Computed values

BeCd6S3Te4 (space group R3m, no. 160) by r2SCAN meta-GGA -> density 5.267 g/cc, ⟨dNN⟩ 2.587 Å, lattice constant a 4.333 Å, c-axis length 75.05 Å, mean distance d_avg of the 4 nearest atoms from the Be site 2.558 Å
R-niobium pentoxide by rVV10 -> cell volume per atom 14.4 Å³/atom; vs expt.: volume 14.64 Å³/atom (diffraction)
Pd5Pt4 (space group I4/mmm, no. 139), pressure: 2 GPa by EAM (force field) -> cell volume per atom 15.0 Å³/atom
Ga2Hg2Sr (space group P4/nmm, no. 129) by DFT-LDA -> theoretical bandgap energy 0.00 eV
Zr8Co4SnSb3 (space group Cm) by PBEsol+DMFT -> long-time d-shell moment in the paramagnet (maximum over sites) 0.134 μB, largest instantaneous d-electron local moment 1.454 μB, quasiparticle mass enhancement 1/Z 1.111
Al3PdRh2Hf3 (space group P-62m, no. 189), biaxial ε∥ = -2%, (0001) plane by DFT (PBEsol) -> cell volume per atom 16.5 Å³/atom
Ta3W2Nb4 (space group P-3m1, no. 164) by vdW-DF-C09 -> theoretical bandgap energy 0.00 eV
CoPtO2 (space group R-3m, no. 166), under uniaxial strain of +1.5% in the [0001] direction by AM05 -> cell volume per atom 10.2 Å³/atom
PdSnTe3Se (space group P3m1, no. 156), biaxial ε∥ = +1.5%, (0001) plane by MACE-MPA-0 (machine-learned potential) -> E(ε) − E(0) 2.484 meV per atom, average in-plane normal stress (+ tensile, − compressive) 0.982 GPa
Cu2ZnSnS4 (space group Ama2) by LDA (VWN) -> average DOS within approximately ±0.4 eV of the Fermi level 0.297 states/eV per atom
AlFeMnV (space group F-43m, no. 216) by DFT (PBEsol) -> minimum optical phonon frequency ω_min at the Γ point (imaginary modes negative) 236.5 cm^-1
HfTa4 (space group Fmmm) by r2SCAN meta-GGA -> cell volume per atom 18.8 Å³/atom
ζ-Ti4N3 by GFN1-xTB (tight binding) -> elastic constant C44 90.92 GPa, ν_VRH 0.309, longitudinal sound velocity vl (polycrystalline) 8.057 km s⁻¹, shear sound speed (polycrystalline) 4.239 km s⁻¹, θD from the mean sound velocity 646.7 K
L12 Pd3V, biaxial ε∥ = -1%, (001) plane by rSCAN (remark: doubtful: the cells may be in different spin or electronic states, so their differences needn't come from the stated change) -> average DOS within approximately ±0.2 eV of the Fermi level 1.087 states/eV per atom, Fermi-surface average of vF 2.380 10⁵ m/s, spin polarization near EF 77.75 %, maximum atom-resolved spin moment 1.627 μB
D023 MnPd3 (space group I4/mmm) by vdW-DF-C09 (remark: not the ground state; doubtful: it includes the strain energy of another functional's geometry) -> formation energy -0.16 eV per atom
Pd8SbP2 (space group C2/m, no. 12), biaxial ε∥ = -0.75%, (100) plane by HSE06 hybrid DFT -> average DOS within approximately ±0.4 eV of the Fermi level 0.283 states/eV per atom
Cd3Hg3S2Te4 (space group P3m1) by PET-OMat-S (machine-learned potential) -> elastic constant C44 11.64 GPa, ν_VRH 0.345, longitudinal sound velocity vl (polycrystalline) 2.951 km s⁻¹, shear sound speed (polycrystalline) 1.437 km s⁻¹, θD from the mean sound velocity 149.6 K
SnBa2GeO6 (space group P4/mmm, no. 123), fixed Ba2SnPbO6 cell by HSE06 hybrid DFT (remark: doubtful) -> theoretical bandgap energy 0.29 eV
Sn9Si7 (space group P3m1, no. 156) by SevenNet-l3i5 (machine-learned potential) -> minimum optical phonon frequency ω_min at the Γ point (imaginary modes negative) 17.55 cm^-1
1T-tungsten disulfide by rev-vdW-DF2 -> incompressibility 54 GPa; vs expt.: WS2 (P63/mmc): bulk modulus 61 GPa
NiSrSO6 (space group P312, no. 149) by DD-RSH-CAM -> theoretical bandgap energy 3.86 eV
L12 HfPt3 (space group Pm-3m) by rSCAN -> average DOS within approximately ±0.2 eV of the Fermi level 0.064 states/eV per atom
MnAu2In (space group Pmmm) by HSE03 -> magnetic moment 0.00 μB/atom
VMnCo6 (space group P-6m2) by rVV10 -> average DOS within approximately ±0.2 eV of the Fermi level 1.382 states/eV per atom
BiCo3 (space group I4/mmm, no. 139) by WC -> average DOS within approximately ±0.2 eV of the Fermi level 1.527 states/eV per atom, Fermi-surface average of vF 1.869 10⁵ m/s, spin polarization near EF -51.77 %, maximum atom-resolved spin moment 1.387 μB
PbTi4SiN2 (space group P2/m, no. 10) by r2SCAN meta-GGA -> incompressibility 157 GPa
Sc3CoRh2Pt6 (space group C2/m), -3.6% biaxial strain in the (001) plane, other dimensions held by r2SCAN meta-GGA -> average DOS within approximately ±0.4 eV of the Fermi level 0.608 states/eV per atom, spin polarization near EF -10.04 %, maximum atom-resolved spin moment 1.986 μB, average in-plane normal stress (+ tensile, − compressive) -22.18 GPa
Cu3AsTe4 (space group I-42m, no. 121) by DFT (PBEsol) -> cell volume per atom 25.8 Å³/atom
NbLiS2 (space group P-6m2, no. 187) by vdW-DF-C09 -> incompressibility 87 GPa
chromium(II) sulfide (space group P6_3/mmc, no. 194), biaxial ε∥ = +1.2%, (0001) plane by WC -> magnetic moment 0.00 μB/atom
WVZr (space group Imma, no. 74) by r2SCAN meta-GGA -> maximum distance from V to its first-shell neighbors 2.663 Å
Al6GaSb4As3 (space group R3m, no. 160), biaxial ε∥ = -1.5%, (0001) plane by HSE06 hybrid DFT -> cell volume per atom 25.9 Å³/atom